{"compound": "Al1 Sb1", "space_group": "P4_2/mnm", "system": "uniaxial strain ε = -1% along [110]", "experimental value": "unstrained Al1 Sb1 (F-43m): thermal conductivity 56 W/(m K) (300 K); unstrained Al1 Sb1 (sphalerite, F-43m): thermal conductivity 60 W/(m K) (300 K)", "method": "r²SCAN", "lowest optical phonon frequency at Γ (imaginary shown as negative) [cm⁻¹]": 19.32, "mean κ_lat (T = 300 K) [W/(m K)]": 19.00, "phonon thermal conductivity perpendicular to the c-axis at 300 K [W/(m K)]": 16.35, "lattice thermal conductivity parallel to c (300 K) [W/(m K)]": 24.30, "directionally averaged lattice thermal conductivity at 300 K without isotope scattering [W/(m K)]": 19.36}
{"compound": "Mo4 Pt3 Rh1", "space_group": "Amm2", "method": "PET-OMat-S (machine-learned potential)", "lowest optical phonon frequency at Γ (imaginary shown as negative) [cm⁻¹]": 93.30}
{"compound": "Se2 Sn1", "space_group": "I-42d", "method": "GAM", "lowest optical phonon frequency at Γ (imaginary shown as negative) [cm⁻¹]": 39.57}
{"compound": "C2 Ge2 Pb3 Sn1", "space_group": "Pmm2", "method": "PBEsol", "lowest optical phonon frequency at Γ (imaginary shown as negative) [cm⁻¹]": 25.52}
{"compound": "Co1 Cu1 Pd1", "space_group": "Imm2", "method": "HSE06", "remark": "doubtful: it relaxed to a cell whose proportions differ from the given one's by over 8%", "lowest optical phonon frequency at Γ (imaginary shown as negative) [cm⁻¹]": 100.5}
{"compound": "Mg2 Pb1 Se4 Zn1", "space_group": "Pm", "system": "with the lattice vectors of PbCd2ZnSe4", "method": "PBEsol", "lowest optical phonon frequency at Γ (imaginary shown as negative) [cm⁻¹]": 27.67}
{"compound": "Re1 S3 Te1 W1", "space_group": "P3m1", "method": "r2SCAN+D3(BJ)", "lowest optical phonon frequency at Γ (imaginary shown as negative) [cm⁻¹]": 21.53}
{"compound": "As1 B2 In2 P3", "space_group": "Pm", "method": "PBEsol", "lowest optical phonon frequency at Γ (imaginary shown as negative) [cm⁻¹]": 35.65}
{"compound": "Na2HgTe2", "space_group": "I4/mmm", "method": "N12", "lowest optical phonon frequency at Γ (imaginary shown as negative) [cm⁻¹]": -31.59}
{"compound": "Cd2 Mg1 S3", "space_group": "P3m1", "system": "-3% biaxial strain in (0001), no Poisson relaxation", "method": "PBEsol", "lowest optical phonon frequency at Γ (imaginary shown as negative) [cm⁻¹]": 23.69, "mean high-frequency relative permittivity": 5.437, "static refractive index n(0) averaged over directions": 2.332, "signed birefringence (n_ε − n_ω)": 0.014}
{"compound": "Cd1 Ga2 Se4", "space_group": "P-42m", "system": "with the lattice vectors of MgGa2Se4", "method": "HSE06", "lowest optical phonon frequency at Γ (imaginary shown as negative) [cm⁻¹]": 60.54}
{"compound": "Ag2 I4 Se1", "space_group": "I4/m", "method": "optB88-vdW", "lowest optical phonon frequency at Γ (imaginary shown as negative) [cm⁻¹]": 37.21}
{"compound": "Lu1 O4 Sb1", "space_group": "C2/m", "method": "SevenNet-l3i5 (machine-learned potential)", "lowest optical phonon frequency at Γ (imaginary shown as negative) [cm⁻¹]": 78.82}
{"compound": "ZnCdSSe", "space_group": "Cm", "method": "r2SCAN+D3(BJ)-ATM", "lowest optical phonon frequency at Γ (imaginary shown as negative) [cm⁻¹]": 39.97, "mean high-frequency relative permittivity": 5.877, "static refractive index n(0) averaged over directions": 2.424}
{"compound": "Cs2TeCl2Br4", "space_group": "I4/mmm", "system": "on the lattice of Rb2TeCl2Br4", "method": "PBEsol", "lowest optical phonon frequency at Γ (imaginary shown as negative) [cm⁻¹]": 23.92}
{"compound": "B2 N1 P1", "space_group": "P3m1", "system": "+3% biaxial strain in (10-10), no Poisson relaxation", "method": "PBEsol", "lowest optical phonon frequency at Γ (imaginary shown as negative) [cm⁻¹]": 275.1}
{"compound": "Y6WO12", "space_group": "R-3", "system": "+1.2% uniaxial strain along [0001]", "method": "HSE06", "lowest optical phonon frequency at Γ (imaginary shown as negative) [cm⁻¹]": 112.0}
{"compound": "InSnCu4", "space_group": "F-43m", "system": "on the lattice of InNbCu4", "method": "HSE06", "lowest optical phonon frequency at Γ (imaginary shown as negative) [cm⁻¹]": 65.06}
{"compound": "Cd1 S4 Sr3", "space_group": "Pm-3m", "method": "PBEsol", "lowest optical phonon frequency at Γ (imaginary shown as negative) [cm⁻¹]": -75.50}
{"compound": "K2AgSb", "space_group": "Cmcm", "system": "-2.25% uniaxial strain along [100], other dimensions held", "method": "r²SCAN", "lowest optical phonon frequency at Γ (imaginary shown as negative) [cm⁻¹]": 56.47, "mean high-frequency relative permittivity": 6.519, "static refractive index n(0) averaged over directions": 2.553}
{"compound": "Al1 Cd1 Ga1 S1 Se3", "space_group": "P1", "system": "(001) plane strained biaxially by +2%", "method": "HSE06", "lowest optical phonon frequency at Γ (imaginary shown as negative) [cm⁻¹]": 66.20}
{"compound": "Al1 Li1 S2", "space_group": "I-42d", "method": "PET-OMat-S+D3(BJ) (machine-learned potential)", "lowest optical phonon frequency at Γ (imaginary shown as negative) [cm⁻¹]": 131.2}
{"compound": "Ag1 Ba1 Bi1 Sr1", "space_group": "F-43m", "method": "BLYP", "lowest optical phonon frequency at Γ (imaginary shown as negative) [cm⁻¹]": 47.61}
{"compound": "N1 P1 S1", "space_group": "P3_2", "method": "PBEsol", "lowest optical phonon frequency at Γ (imaginary shown as negative) [cm⁻¹]": 79.04, "mean high-frequency relative permittivity": 6.294, "static refractive index n(0) averaged over directions": 2.509, "signed birefringence (n_ε − n_ω)": 0.038}